First-principles data

When Mg2AsI (space group R3m) is calculated with DFT-PBEsol, the density is 3.330 g/cm³, the mean distance to the nearest neighbour is 2.609 Å, the lattice constant a is 4.420 Å, the lattice constant c is 22.15 Å and the mean distance from the Mg site to its first shell of neighbours is 2.534 Å.

When wurtzite copper iodide (space group P6₃mc, #186) (+0.8% strain applied along the [0001] axis) is calculated with GFN1-xTB (tight binding), the energy relative to the unstrained cell is 0.397 meV/atom and the uniaxial stress, positive in tension is 0.538 GPa.

When α-GeTe (space group R3m) is calculated with DFT (r2SCAN), the calculated band gap is 0.61 eV. In experiments on it, the optical gap is 0.8 eV (crystalline, approximate absorption edge, probably Burstein-shifted above the true gap).

When beta-Si3N4 (space group P63/m) (started as P63/m) is calculated with DFT-PBEsol, the static dielectric constant is 8.2. Experimentally, it has a static permittivity of 7.9 (ceramic, hot-pressed, at 10 GHz).

We ran PBE+D3(BJ) on PdPbBi (space group I4mm, #107) ((001)-plane biaxial strain: +1%) and found that its lattice constant a is 3.396 Å, its lattice constant c is 12.60 Å, its density is 11.94 g/cm³, its mean distance to the nearest neighbour is 2.954 Å, its shortest distance from Bi to its first shell of neighbours is 2.923 Å and its longest distance from Bi to its first shell of neighbours is 2.923 Å.

When fluorite-type nickel disilicide (under 9 GPa) is calculated with DFT-PBEsol, the lattice constant a is 5.301 Å, the density is 5.121 g/cm³, the mean distance to the nearest neighbour is 2.296 Å, the shortest distance from Ni to its first shell of neighbours is 2.296 Å, the longest distance from Ni to its first shell of neighbours is 2.296 Å and the change in volume is -4.901 %. In experiments on NiSi2 (Fm-3m) at ambient pressure, the density is 4.83 g/cm³. In experiments on NiSi2 (cubic, Fm-3m) at ambient pressure, a = 5.406 Å.

We ran PET-OMAD-S (machine-learned potential) on Ru₂MoGe₂Si₄ (space group Cm, #8) and found that its volume is 14.0 Å³/atom.

When Sn3SiO8 (space group C2/m) is calculated with mBJ, the electron effective mass is 0.29 m_e.

We ran PET-OMat-S (machine-learned potential) on ordered AlP₀.₅Sb₀.₅ (space group P3m1, #156) and found that its lowest optical phonon at the zone centre (negative if imaginary) is 67.53 cm⁻¹.

We ran DFT-PBEsol on HfZr₄VN₆ (space group Pm, #6) and found that its calculated band gap is 0.00 eV.

We ran DFT-PBEsol on ordered Ta₁.₅Nb₁.₅Sn (space group R32, #155) and found that its calculated band gap is 0.00 eV.

When ordered Ge₀.₁₂₅Si₀.₈₇₅ (space group Pm, #6) (-2.4% strain applied along the [001] axis) is calculated with Tersoff (force field), the energy relative to the unstrained cell is 5.158 meV/atom and the uniaxial stress, positive in tension is -3.346 GPa.

We ran DFT-PBE on BiAlO3 (space group Pmm2) (at 12 GPa) and found that its density of states within about 0.2 eV of the Fermi level is 0.354 states/eV per atom.

When Ti₃MoCN (space group Imm2, #44) (-3% strain applied along the [010] axis) is calculated with DFT (r2SCAN), the calculated band gap is 0.00 eV.

When Ba₂BiTaO₆ (space group P4/mmm, #123) is calculated with DFT-PBE, the density is 7.779 g/cm³, the mean distance to the nearest neighbour is 2.271 Å, the lattice constant a is 4.321 Å, the lattice constant c is 8.697 Å and the mean distance from the Ba site to its 12 nearest neighbours is 3.065 Å.

When PdNi₃GeSi (space group Pmma, #51) (under 4.5 GPa) is calculated with DFT-PBE, the longest distance from Pd to its first shell of neighbours is 2.786 Å and the change in volume is -2.460 %.

When Ti₃Mo₃C₂N₄ (space group P3m1, #156) is calculated with DFT (r2SCAN), the volume is 10.1 Å³/atom.

When ordered PbS₀.₈Se₀.₂ (space group R3̄m, #166) (+0.8% strain applied along the [11̄00] axis) is calculated with DFT-PBE, the volume is 27.8 Å³/atom.

When PrAu₂Al₂ (space group P4/nmm, #129) is calculated with DFT (LDA), the largest spin moment on one atom is 2.087 μB.

We ran Stillinger-Weber (force field) on ordered Hg₀.₅Cd₀.₅S₀.₇₅Se₀.₂₅ (space group P3m1, #156) and found that its lowest optical phonon at the zone centre (negative if imaginary) is 43.04 cm⁻¹.

We ran DFT-PBE on ruthenium metal (Ru) (space group Fm3̄m, #225) and found that its elastic constant C44 is 250.3 GPa, its Poisson's ratio (Hill average) is 0.245, its longitudinal speed of sound in a polycrystal is 6.807 km/s, its transverse speed of sound in a polycrystal is 3.958 km/s and its elastic Debye temperature is 544.8 K. Experimentally, Ru (P63/mmc) has a longitudinal speed of sound of 6.75 km/s (single crystal). Experimentally, Ru (hcp, P63/mmc) has a Poisson's ratio of 0.25 (298 K, annealed) and a transverse speed of sound of 3740 m/s. Experimentally, Ru (hexagonal, P63/mmc) has a Debye temperature of 600 K (approximate).

When LiRh2Si2 (space group P4/mbm) is calculated with PW91, the volume is 13.7 Å³/atom.

When cubic SrTiO3 (space group Pm-3m) (+2% biaxial strain in the (111) plane) is calculated with DFT-PBE, the energy relative to the unstrained cell is 9.975 meV/atom and the mean in-plane stress, positive in tension is 6.620 GPa.

When laffittite (AgHgAsS₃) ((001)-plane biaxial strain: -1.5%) is calculated with DFT (LDA), the electron effective mass is 1.00 m_e.

When A15 Mo₃Ga (under 1.5 GPa) is calculated with DFT (LDA), the volume is 14.6 Å³/atom. Experimentally, Mo3Ga (Pm-3n) at ambient pressure has a volume of 15.05 Å³/atom (2 K, diffraction).

When Sr₂RuBiO₆ (space group P4/mmm, #123) is calculated with MACE-MPA-0 (machine-learned potential) (remark: without LO-TO splitting), the highest zone-center phonon is 609 cm-1.

We ran SevenNet-l3i5 (machine-learned potential) on WGeSi (space group Cm, #8) and found that its bulk modulus is 200 GPa.

When NaIn₂ (space group I4/mmm, #139) is calculated with PW91 (remark: without LO-TO splitting), the highest zone-center phonon is 113 cm-1.

We ran vdW-DF-C09 on LuGe₂TaO₆ (space group Fm3̄m, #225) and found that its electron effective mass is 0.27 m_e.

We ran LAK on PtSi₃P₂ (space group P1, #1) and found that its calculated band gap is 0.95 eV.

We ran DFT-PBEsol on CoNi₃Si₈ (space group Cmmm, #65) and found that its lattice constant a is 7.570 Å, its lattice constant b is 10.70 Å, its lattice constant c is 3.789 Å, its density is 4.976 g/cm³, its mean distance to the nearest neighbour is 2.301 Å and its shortest distance from Ni to its first shell of neighbours is 2.312 Å.

We ran DFT-PBE on Rb6NiHgBi4 (space group Pmmn) and found that its largest spin moment on one atom is 0.000 μB.